r2SCAN+rVV10 gives Al2 Cu1 O6 Sb1 (Pnnm, #58) a net magnetization of 0.00 Bohr magnetons per atom.
r2SCAN+rVV10 predicts that Au1 Sn1 Te3 (R3m, #160) has a net magnetization of 0.00 Bohr magnetons per atom.
DFT (PBEsol) gives the (1 1 0) surface plane of K1 Mo1 Nb1 O6 (P4bm, #100) an E_surf of 0.58 J/m².
r2SCAN meta-GGA predicts that Cr7 Mn1 Si16 (P4/mmm, #123) has a ΔEf of -0.25 eV/atom.
r2SCAN meta-GGA predicts that Hf4 N1 Zr3 (P6322, #182) has an electronic density of states at the Fermi level N(EF) of 0.65 per eV per atom.
r2SCAN meta-GGA gives Fe1 Pd1 Pt1 (P4mm, #99) a volume of 14.3 Å³ per atom.
r2SCAN meta-GGA predicts that NbV2O3 (P4/mmm) has a volume of 11.0 Å³ per atom.
r2SCAN+rVV10 predicts that Ge1 N2 S1 Si1 (P-1, #2) has a ρ of 3.55 g/cc, an energy above the convex hull of competing phases of 60 meV atom⁻¹ and an energy of cohesion of 5.05 eV/atom.
r2SCAN+rVV10 gives At3 O4 P1 (Pbcn, #60) a ρ of 6.61 g/cc and an energy above the convex hull of competing phases of 53 meV atom⁻¹.
r2SCAN+rVV10 predicts that AgIO3 (silver(I) iodate) (Pbca, #61) has a net magnetization of 0.00 Bohr magnetons per atom.
r2SCAN+rVV10 gives La2 N1 P1 Se4 (P21, #4) a volume of 23.4 Å³ per atom.
r2SCAN meta-GGA gives La2 O5 W1 (Cm, #8) a volume of 15.8 Å³ per atom.
r2SCAN meta-GGA gives La1 O2 Zn1 (P21/m, #11) a net magnetization of 0.00 Bohr magnetons per atom.
r2SCAN+rVV10 gives Pt3 Se2 (P-62m, #189) a ΔEf of -0.06 eV/atom.
a learned potential, on a structure that the potential relaxed and DFT didn't gives Be2 Fe1 H6 (P21/c, #14) a volume after relaxation with a machine-learning interatomic potential instead of DFT of 6.18 Å³ per atom, an E_f (MLIP energy and geometry, not DFT-relaxed) of -0.005 eV/atom and an energy relative to competing phases from a machine-learning potential, on a geometry optimized with the potential but not with DFT of 81 meV atom⁻¹.
r2SCAN meta-GGA gives Co1 N4 Ta1 Zn3 (Pm, #6) (remark: the magnetic order is undecided) a maximum atomic magnetic moment μ_max of 1.61 μB, a volume magnetization μ0M of 0.12 T, an absolute spin polarisation at the Fermi level of 1 % and a lowest energy among non-FM spin configurations, referenced to FM of 0.0 meV per magnetic atom.
r2SCAN+rVV10 predicts that Cs4 Si1 Te4 (P-43m, #215) has a volume of 46.0 Å³ per atom. Experimentally, Cs4 Si1 Te4 (P-43n) has a volume of 47.64 Å³/atom (293 K, diffraction).
r2SCAN meta-GGA gives Ni2 Si1 V1 (P63/mmc, #194) a ΔEf of -0.42 eV/atom.
r2SCAN+rVV10 gives CrSBr (chromium sulfur bromide) (P-3m1, #164) (remark: the magnetic order is undecided) a maximum atomic magnetic moment μ_max of 2.80 μB, a volume magnetization μ0M of 0.55 T and a lowest energy among non-FM spin configurations, referenced to FM of 0.2 meV per magnetic atom. When CrSBr (orthorhombic FeOCl-type, Pmmn) is measured, the ordered moment is 3.09 μB (for Cr, 1.8 K, neutron powder diffraction). When CrSBr (orthorhombic layered van der Waals, Pmmn) is measured, the saturation moment per atom is 0.9167 μB (single crystal, in a saturating field, magnetization).
r2SCAN meta-GGA gives O2 Zr3 (R-3m, #166) a net magnetization of 0.00 Bohr magnetons per atom.
r2SCAN+U gives K1 Ni1 O4 Y2 (C2/m, #12) a maximum atomic magnetic moment μ_max of 0.94 μB, a volume magnetization μ0M of 0.00 T and a lowest energy among non-FM spin configurations, referenced to FM of -3.4 meV per magnetic atom.
r2SCAN+U gives ferberite (iron(II) tungstate) (P2/c, #13) a ρ of 7.46 g/cc and an energy above the convex hull of competing phases of -78 meV atom⁻¹. Experimentally, FeWO4 (P2/c) has a density of 7.52 g/cm³ (ferberite (wolframite type), 298 K, X-ray density, X-ray diffraction).
r2SCAN+rVV10 predicts that Cr1 K1 Se2 (R-3m, #166) has a calculated bandgap of 1.24 eV.
r2SCAN+rVV10 gives BiAsS3 (P1) a ΔEf of -0.30 eV/atom.